{"compound": "zinc-blende BP", "space_group": "F-43m", "experiment": "volume = 11.77 Å³/atom (diffraction)", "method": "PBE+D3(BJ)", "mean atomic volume [Å³/atom]": 11.4}
{"compound": "ordered Hf0.5Ti0.5C", "space_group": "#123", "method": "PBEsol", "minimum optical phonon frequency ω_min at the Γ point (imaginary modes negative) [cm⁻¹]": 227.3, "phonon-limited in-plane resistivity ρ_ab at 300 K [micro-ohm cm]": 17.77, "c-axis ρ_e-ph at 300 K [micro-ohm cm]": 16.98, "electron-phonon interaction constant lambda": 0.229, "electronic mean free path at T = 300 K [nm]": 16.43}
{"compound": "half-Heusler HfPtGe", "space_group": "#216", "method": "HSE06", "calculated E_gap [eV]": 1.66}
{"compound": "InAl2N3", "space_group": "#119", "method": "LDA", "ΔE_f [eV/atom]": -1.19}